Simulation summary

Q: What does LDA give for wurtzite BeO (P6₃mc)?
A: The stiffness matrix element C33 is 506 GPa, the stiffness matrix element C44 is 145 GPa and the stiffness matrix element C66 is 165 GPa.
In the lab, it shows a C33 of 494 GPa (bromellite, 298 K), a C44 of 152 GPa (wurtzite (bromellite), measured values adjusted to 0 K) and a C66 of 152 GPa (single crystal).

Task: estimate the AM05 result for WTe₂ (Pmn2₁) (remark: it relaxed far from the starting structure).
Answer: net magnetization 0.00 μB/atom

Task: estimate the PBEsol result for KEuGeS₄ (P2₁).
Answer: net magnetization 0.86 μB/atom

Task: estimate the BLYP result for K2Mo3O10 (C2/c).
Answer: electronic part of the relative permittivity (εel) 2.97

Task: estimate the vdW-DF3-opt2 result for body-centered tetragonal NbO₂ (I4₁/a).
Answer: V/N 11.8 Å^3/atom
Measurements on it find a volume of 11.59 Å³/atom (diffraction).

Task: estimate the vdW-DF-cx result for calcite-type FeBO₃ (remark: in its own antiferromagnetic order).
Answer: net magnetization 0.00 μB/atom

Q: What does rVV10 give for chalcopyrite ZnGeAs2 (I-42d)?
A: The orientation-averaged shear modulus G is 34.8 GPa, the polycrystalline Young's modulus E is 86.8 GPa, the orientation-averaged Poisson's ratio is 0.247, the stiffness matrix element C11 is 88.8 GPa, the stiffness matrix element C12 is 41.4 GPa and the stiffness matrix element C13 is 41.8 GPa.

Q: What does MS2 give for C15 ScAl₂?
A: The V/N is 17.9 Å^3/atom.

Task: estimate the PBE0 result for InTe (Fm3̄m).
Answer: V/N 30.0 Å^3/atom
In experiments on it, the volume is 29.22 Å³/atom (diffraction).

Task: estimate the HSEsol result for Nd₁₀OSe₁₄ (I4₁/acd).
Answer: lattice parameter a 15.524 Å and unit-cell parameter c 20.526 Å
When it is measured, a = 15.598, c = 20.629 Å (293 K, diffraction).

Task: estimate the HSE06 result for Pb₂VO₂(SeO₃)₂Cl (P2₁).
Answer: lattice parameter a 8.515 Å, lattice parameter b 5.314 Å, unit-cell parameter c 10.990 Å and unit-cell angle β 112.87 degrees
Experimentally, it has a = 8.333, b = 5.317, c = 10.71 Å (single crystal, 293 K, single-crystal X-ray diffraction, on the paper's own axes).

Task: estimate the BLYP result for La2Zr2O7 (Fd-3m).
Answer: bulk modulus K 149 GPa
Experimentally, it has a bulk modulus of 168 GPa (powder, synchrotron XRD in a diamond anvil cell).